Within r²SCAN shifted to the HSE06 gap, alpha-PbO2-type MgH₂ is found to have a refractive index n along [100] at λ = 589 nm of 1.91, a nb(589 nm) of 1.93 and a refractive index at 589 nm for light polarized along c of 1.93. In the lab, MgH2 (alpha, rutile type, P42/mnm) shows a refractive index of 1.95 (at 589.3 nm, in the basal plane, optical measurement) and a refractive index of 1.96 (at 589.3 nm, along c, optical measurement). K3InBi2 (Ibam) was studied in r²SCAN shifted to the HSE06 gap with spin–orbit coupling, where its refractive index n along [100] at λ = 589 nm equals 2.80, its nb(589 nm) equals 2.76 and its refractive index at 589 nm for light polarized along c equals 3.27. Within r²SCAN shifted to the HSE06 gap, Li₆NI₃ (I4/m) is found to have an ordinary refractive index at 589 nm of 2.06 and a refractive index at 589 nm for light polarized along c of 2.07. Within r²SCAN+U shifted to the HSE06 gap, Li₅MnOF₅ (P6̄m2) is found to have an ordinary refractive index at 589 nm of 1.52 and a refractive index at 589 nm for light polarized along c of 1.45.